Within DFT-r2SCAN, Na_Ge (site 2 of 3) in trigonal IrGe4 (space group P3_121, trigonal) (site fraction 1/24) is found to have a substitution energy of 0.97 eV. A sheet of GeP (space group P-3m1) (3 layers) was studied in HSE06+D3(BJ), where its calculated lowest direct band-gap energy E_dir equals 1.042 eV. Measurements on bulk GeP (C2/m) find a band gap of 0.9 eV. Se_S[0] (site 6 of 7) in rhombohedral ordered Cd0.875Hg0.125S0.875Se0.125 (space group R3m, rhombohedral) (48-atom simulation cell) was studied in DFT-r2SCAN, where its average nearest-neighbor outward relaxation at the defect site equals 0.085 Å and its maximum change in position of a host atom equals 0.092 Å. Ta substituting for Sn in rock-salt SnTe (space group Fm-3m) (1 in 16) was studied in mBEEF (remark: doubtful: it includes the strain energy of another functional's geometry), where its substitution energy equals 2.31 eV. The (100) surface of tetragonal Li2BaGeO4 (space group I-42m, tetragonal) (t_film = 5.4 Å) was studied in GW (G₀W₀@r2SCAN), where its calculated lowest direct band-gap energy E_dir equals 5.529 eV. The (100) surface of monoclinic In6PSb5 (space group C2, monoclinic) (t_film = 13.6 Å) was studied in DFT-HSE06, where its electron affinity (EA) equals 3.91 eV. Within DFT-r2SCAN, triclinic K2Li2TiS4 (space group P1, triclinic) is found to have a crystal density of 2.056 g/cm^3, an average nearest-neighbor distance of 2.473 Å, a unit-cell edge length a of 7.169 Å, a length of lattice vector b of 8.082 Å, a c-axis lattice parameter of 8.242 Å and an average nearest-neighbor distance around Li (CN = 3) of 2.444 Å. BaPtZnIn (space group R3m) was studied in r2SCAN+SOC, where its formation energy per atom equals -0.63 eV atom⁻¹. Au substituting for Pd (site 1 of 2) in Hf5Pd3 (space group P4/mmm) (1 in 12) was studied in optB86b-vdW (remark: doubtful: the average over energy may be far from the value at the Fermi level itself, and can even change the other way), where its mean density of states in a window of roughly ±0.4 eV centred on E_F equals 0.795 states/eV per atom. A 2D sheet of orthorhombic HgSe (space group Pnma, orthorhombic) (3 monolayers) was studied in rVV10, where its harmonic mean of the directional hole effective masses equals 0.114 m₀. Within DFT-r2SCAN, a (001) thin film of Au3Cu2 (film thickness ca. 13 Å, Miller indices {111} referred to the underlying tetragonal lattice) is found to have a vacuum work function of 4.83 eV. Re_Nb (7-fold site) in tetragonal Nb5Se4 (space group I4/m, tetragonal) (site fraction 1/15) was studied in r2SCAN+rVV10, where its mean density of states in a window of roughly ±0.4 eV centred on E_F equals 0.547 states/eV per atom. Within DFT-r2SCAN, C_B (site 2 of 2) in hexagonal TaNb2AlB8 (space group P6/mmm, hexagonal) (site fraction 1/32) is found to have a mean density of states in a window of roughly ±0.4 eV centred on E_F of 0.252 states/eV per atom. Hf_Ti in monoclinic TiV5 (space group C2/m, monoclinic) (site fraction 1/4) was studied in optB86b-vdW (remark: doubtful: it includes the strain energy of another functional's geometry), where its substitution energy equals 0.41 eV. V_Sc[0] (site 3 of 3) in tetragonal ordered Sc0.75In0.125Al0.125N (space group P-42m, tetragonal) (32-atom supercell, referenced to the pure elements) was studied in mBEEF, where its formation enthalpy equals 10.73 eV. Within DFT-r2SCAN, tetragonal In2AlPSb2 (space group I-4m2, tetragonal) is found to have a harmonic mean of the directional hole effective masses of 0.124 m₀. monoclinic V4Cr3 (space group Cm, monoclinic) was studied in DFT-PBEsol, where its lowest zone-centre optic mode frequency (negative when imaginary) equals 149.8 cm^-1. Within DFT-HSE06, the (001) surface of scheelite-type LiScF4 (t_film = 5.0 Å) is found to have an average nearest-neighbor distance of 1.933 Å, a film thickness (nucleus to nucleus) of 4.288 Å and a shortest interatomic distance of 1.923 Å. A neutral Mn vacancy in Mn6CN2 (space group P-31m) (27-atom cell) was studied in WC, where its mean density of states in a window of roughly ±0.4 eV centred on E_F equals 0.777 states/eV per atom, its spin polarisation near the Fermi level equals 7.58 %, its net spin magnetization integrated over the cell equals 34.95 μ_B and its maximum site-projected spin moment equals 2.558 μ_B. Within DFT-HSE06, the (10-10) surface of Zr6GaBi2 (space group P-62m) (19.9 Å film) is found to have a mean density of states in a window of roughly ±0.2 eV centred on E_F of 0.493 states/eV per atom. Within DFT-PBEsol, the (11-20) surface of RuCo2Ni2Al5 (space group Cm) (4.1 Å film) is found to have a vacuum work function of 4.79 eV. Within DFT-PBEsol, the (010) surface of monoclinic TiCoSi (space group P2_1/m, monoclinic) (t_film = 3.6 Å) is found to have a vacuum work function of 3.93 eV. Within DFT-HSE06, V_Au[0] (next to 2 Mg, 6 Y and 1 Zn) in monoclinic Mg2Y3Au3Zn (space group Cm, monoclinic) (27-atom simulation cell) is found to have a mean density of states in a window of roughly ±0.4 eV centred on E_F of 0.586 states/eV per atom. Within DFT-HSE06, V_N[0] in cubic HfZr3CN3 (space group Pm-3m, cubic) (32-atom supercell, referenced to the pure elements) (remark: doubtful: it includes the strain energy of another functional's geometry) is found to have a formation enthalpy of 3.50 eV. La2Pd2PAsO2 (space group P4mm) was studied in DFT-HSE06, where its mean density of states in a window of roughly ±0.4 eV centred on E_F equals 0.290 states/eV per atom. Within r2SCAN+D3(BJ), Bi_Sn (next to 4 S and 2 Se) in monoclinic ordered HfSnS3.5Se0.5 (space group Pm, monoclinic) (site fraction 1/4) (remark: doubtful) is found to have a substitution energy of 1.09 eV. A (001) thin film of Co3PtNi2 (t ≈ 10 Å, outermost Co atoms replaced with Cu) was studied in DFT-r2SCAN (remark: doubtful), where its spin polarisation near the Fermi level equals -66.30 %. Within MACE-MPA-0 (machine-learned potential), the (010) surface of monoclinic Si2GeN4 (space group P2_1/m, monoclinic) (t_film = 7.4 Å) is found to have a specific surface energy of 2.29 J/m². Within MACE-MPA-0 (machine-learned potential), tetragonal Ni2AgAl3 (space group P4/mmm, tetragonal) is found to have an average volume per atom of 13.5 Å³/atom. Within PET-MAD-S 1.6 (machine-learned potential), hexagonal ScZr2Zn6 (space group P6/mmm, hexagonal) is found to have an average volume per atom of 17.0 Å³/atom. Within DFT-PBEsol, Mn_Cu in cubic Rh2CuAl (space group Fm-3m, cubic) (site fraction 1/8) is found to have a substitution energy of -0.71 eV. Te_Zn[0] (next to 1 Se and 3 Te) in trigonal Cd3Zn3SeTe5 (space group P3m1, trigonal) (36-atom simulation cell) was studied in DFT-r2SCAN, where its average nearest-neighbor outward relaxation at the defect site equals 0.319 Å and its maximum change in position of a host atom equals 0.499 Å.